When hcp Rb (space group P63/mmc) is calculated with vdW-DF, the V/N is 76.9 Å³ per atom. As measured, Rb (Im-3m) has a volume of 88.70 Å³/atom (90 K, diffraction). We ran r²SCAN on Al4CuNb5 (space group P4/mmm) (-0.8% biaxial strain in the (110) plane) and found that its V/N is 16.2 Å³ per atom. When delafossite CuInO2 (space group R-3m) (-0.5% uniaxial strain along [1-100]) is calculated with HSE06, the calculated minimum vertical band gap is 2.639 eV. When Sr2IrO4 (space group I4/mmm) is calculated with r2SCAN+D3(BJ) (remark: doubtful: the cells may be in different spin or electronic states, so their differences needn't come from the stated change), the DOS near EF (about ±0.2 eV) is 0.316 states/eV per atom. When Co13Rh3 (space group Cmm2) (-1% biaxial strain in the (010) plane) is calculated with PBEsol, the V/N is 10.9 Å³ per atom. We ran PBEsol on F5NiRb2 (space group P4/mmm) (no spin) and found that its DOS near EF (about ±0.4 eV) is 0.243 states/eV per atom and its total energy relative to the FM-initialised calculation is 3.23 meV per Ni atom. When BaSe2Mo2O11 (space group Cmc21) (+2.25% biaxial strain in the (010) plane) is calculated with r²SCAN, the calculated minimum vertical band gap is 2.775 eV. We ran PET-OMat-S (machine-learned potential) on HfMn4Sc (space group P4/mmm) and found that its isotropic shear modulus μ (Hill approximation) is 63.77 GPa, its Hill Young's modulus EH is 164.0 GPa, its single-crystal elastic constant C11 is 244.1 GPa, its single-crystal elastic constant C12 is 63.64 GPa, its single-crystal elastic constant C13 is 75.52 GPa and its single-crystal elastic constant C33 is 231.0 GPa. When Pb6SSeTe4 (space group Cm) (-1% biaxial strain in the (100) plane) is calculated with GFN1-xTB (tight binding), the energy difference ΔE with respect to the unstrained lattice is 3.819 meV/atom and the average in-plane stress (tensile positive) is -2.268 GPa. When NiO6PtSr2 (space group P-3m1) is calculated with PBEsol (remark: doubtful), the ε∞ (isotropic average) is 6.147 and the direction-averaged n(0) is 2.479. We ran r²SCAN on BeHg5S4Te2 (space group P3m1) and found that its E_f is -0.24 eV/atom. When SSnTe (space group F-43m) (on the lattice of ReSTe) is calculated with revTPSS, the calculated E_gap is 0.00 eV. When AlGa3O8Zn2 (space group R-3m) (+1.8% shear strain between [1-100] and [0001]) is calculated with PBEsol (remark: doubtful), the hole effective mass mh* harmonically averaged over directions is 1.840 m_0. We ran SevenNet-l3i5 (machine-learned potential) on Br3In2Na (space group C2/c) (C2 order with 56% unlike pairs) and found that its bulk modulus B0 is 12 GPa. When Cr3Si (space group Fm-3m) is calculated with MACE-MPA-0 (machine-learned potential), the isotropic shear modulus μ (Hill approximation) is 66.05 GPa, the Hill Young's modulus EH is 179.4 GPa, the single-crystal elastic constant C11 is 287.2 GPa, the single-crystal elastic constant C12 is 172.2 GPa, the single-crystal elastic constant C44 is 72.46 GPa and the Poisson's ratio νH in the Hill approximation is 0.358. In experiments on Cr3Si (Pm-3n), the shear modulus is 137 GPa, the Young's modulus is 342 GPa (single crystal, Voigt-Reuss mean of ultrasonic elastic constants) and the Poisson's ratio is 0.286. We ran rev-vdW-DF2 on N (space group P63/mmc) (remark: doubtful: two programs disagree under rev-vdW-DF2) and found that its V/N is 22.0 Å³ per atom.